Calculated properties

When Sc₄MoIr₃ (I4/mmm) is calculated with DFT (PBEsol), the ρ_calc is 10.76 g/cm³, the mean distance to the closest neighbouring atom is 2.762 Å, the a-axis lattice constant is 4.506 Å, the cell length c is 12.96 Å and the mean Sc-site bond distance (CN = 8) is 2.775 Å.

When Cu₂ZnTiS₂Se₂ (Ama2) is calculated with r2SCAN meta-GGA, the ρ_calc is 4.720 g/cm³, the mean distance to the closest neighbouring atom is 2.322 Å, the a-axis lattice constant is 7.624 Å, the b lattice parameter is 7.704 Å and the cell length c is 11.08 Å.

Experiment gives C2N2Se (Pbca) a = 6.98, b = 13.41, c = 8.71 Å (diffraction, on the paper's own axes). We ran r2SCAN+D3(BJ) on C₂N₂Se (Pbca) and found that its ρ_calc is 2.394 g/cm³, its mean distance to the closest neighbouring atom is 1.295 Å, its a-axis lattice constant is 6.714 Å, its b lattice parameter is 12.70 Å, its cell length c is 8.528 Å and its mean Se-site bond distance (CN = 2) is 1.852 Å.

When CTe₂ (P4₂/mnm) is calculated with r2SCAN+rVV10, the ρ_calc is 4.144 g/cm³, the mean distance to the closest neighbouring atom is 1.905 Å, the a-axis lattice constant is 6.839 Å, the cell length c is 4.578 Å and the mean radius of the first coordination shell around the tellurium site is 1.905 Å.

When SrTa₇O₉ (P4/mmm) is calculated with r2SCAN meta-GGA, the ρ_calc is 11.60 g/cm³, the mean distance to the closest neighbouring atom is 2.128 Å, the a-axis lattice constant is 4.181 Å, the cell length c is 12.28 Å and the mean Sr-site bond distance (CN = 12) is 2.865 Å.

When W3TaS6Te2 (Imm2) is calculated with r2SCAN+D3(BJ), the ρ_calc is 8.075 g/cm³, the mean distance to the closest neighbouring atom is 2.464 Å, the a-axis lattice constant is 3.276 Å, the b lattice parameter is 26.10 Å, the cell length c is 5.676 Å and the mean Ta-site bond distance (CN = 6) is 2.451 Å.

When CsKGa₂Pb₂ (P4mm) is calculated with r2SCAN meta-GGA, the ρ_calc is 5.679 g/cm³, the mean distance to the closest neighbouring atom is 3.164 Å, the a-axis lattice constant is 4.771 Å, the cell length c is 9.325 Å and the mean Ga-site bond distance (CN = 4) is 2.942 Å.

We ran DFT (PBEsol) on Co₃Ga (Pm3̄m) (+2% biaxial strain in the (001) plane) and found that its ρ_calc is 9.240 g/cm³, its mean distance to the closest neighbouring atom is 2.481 Å, its shortest Ga–neighbor distance in the first coordination shell is 2.481 Å, its longest Ga–neighbour distance in the first coordination sphere is 2.549 Å and its out-of-plane strain normal to (001) is -3.517 %.

When Sc₂PSb (P6₃/mmc) is calculated with r2SCAN meta-GGA, the ρ_calc is 4.576 g/cm³, the mean distance to the closest neighbouring atom is 2.747 Å, the a-axis lattice constant is 3.919 Å, the cell length c is 13.24 Å and the mean Sb-site bond distance (CN = 6) is 2.930 Å.

We ran r2SCAN meta-GGA on Au₂CdGeSe₃Te (Cm) and found that its ρ_calc is 7.199 g/cm³, its mean distance to the closest neighbouring atom is 2.492 Å, its a-axis lattice constant is 8.658 Å, its b lattice parameter is 8.445 Å, its cell length c is 7.304 Å and its conventional unit-cell parameter β is 125.4 deg.

When Mg₂PbSnTe₄ (P2/m) is calculated with HSE06 hybrid DFT, the ρ_calc is 6.165 g/cm³, the mean distance to the closest neighbouring atom is 3.043 Å, the a-axis lattice constant is 7.579 Å, the b lattice parameter is 4.379 Å, the cell length c is 7.613 Å and the conventional unit-cell parameter β is 109.4 deg.

We ran r2SCAN meta-GGA on SrCaRh₂O₆ (C2/m) and found that its ρ_calc is 6.155 g/cm³, its mean distance to the closest neighbouring atom is 2.079 Å, its a-axis lattice constant is 9.974 Å, its b lattice parameter is 3.144 Å, its conventional unit-cell parameter β is 90.14 deg and its mean Rh-site bond distance (CN = 6) is 2.013 Å.

When Ba4PtAg (C2/m) is calculated with r2SCAN meta-GGA, the ρ_calc is 4.793 g/cm³, the mean distance to the closest neighbouring atom is 3.165 Å, the a-axis lattice constant is 17.29 Å, the b lattice parameter is 4.664 Å, the cell length c is 8.237 Å and the conventional unit-cell parameter β is 117.2 deg.

We ran DFT (PBEsol) on CoAu₅ (Cmmm) (remark: not the ground state) and found that its ρ_calc is 17.98 g/cm³, its mean distance to the closest neighbouring atom is 2.793 Å, its a-axis lattice constant is 4.002 Å, its b lattice parameter is 12.07 Å, its cell length c is 3.993 Å and its mean Au-site bond distance (CN = 12) is 2.838 Å.

In the lab, UNiGa5 (P4/mmm) shows a = 4.237, c = 6.785 Å (HoGa5Co type). We ran DFT (PBEsol) on UNiGa₅ (P4/mmm) (remark: not the ground state) and found that its ρ_calc is 9.187 g/cm³, its mean distance to the closest neighbouring atom is 2.593 Å, its a-axis lattice constant is 4.180 Å, its cell length c is 6.675 Å and its mean Ni-site bond distance (CN = 8) is 2.465 Å.

When Ta2MnPd9 (I4/mmm) (I4/mmm order with 67% unlike pairs) is calculated with DFT (PBEsol) (remark: not the ground state), the ρ_calc is 12.87 g/cm³, the mean distance to the closest neighbouring atom is 2.736 Å, the a-axis lattice constant is 5.511 Å and the cell length c is 23.36 Å.